With SevenNet-0 (machine-learned potential), we obtain for Mn2PtGe [P4/mmm, No. 123] (-1.2% strain applied along the [100] axis) a mean atomic volume of 15 Å³ per atom.

With LDA, we obtain for RbLiZnSe2 [I-4m2] a formation energy per atom of -1.1 eV per atom.

Calculations on ordered GeTe0.5SSe0.5 [Cm, No. 8] with rVV10 yield a m_e* of 0.47 m_e.

Calculations on InGa2Al3Sb6 [P3m1, No. 156] with HSE06 yield a frequency of the lowest Γ-point optical mode (negative values denote imaginary frequencies) of 30.28 cm-1.

With PBEsol, we obtain for ferroelectric LiTaO3 [R3c] (+3% uniaxial strain along [0001]) a mean atomic volume of 11 Å³ per atom. As measured, unstrained LiTaO3 (R3c) has a volume of 10.57 Å³/atom (293 K, diffraction).

With HSE06, we obtain for CaCuTeF [P4/nmm, No. 129] a lattice parameter a of 4.085 Å, a cell length c of 9.175 Å, a density ρ of 5.429 g/cm^3, a mean nearest-neighbour distance of 2.527 Å, a d_min(Te–first shell) of 2.663 Å and a longest center-to-vertex distance in the Te coordination polyhedron of 2.663 Å.

With MS0, we obtain for Sn6SiO8 [F-43m, No. 216] (at 5 GPa) a calculated smallest valence-to-conduction band gap at the same k-point of 1.184 eV.

With r²SCAN+D3(BJ), we obtain for MgZnTiSnO6 [R3] a m_e* of 1.13 m_e.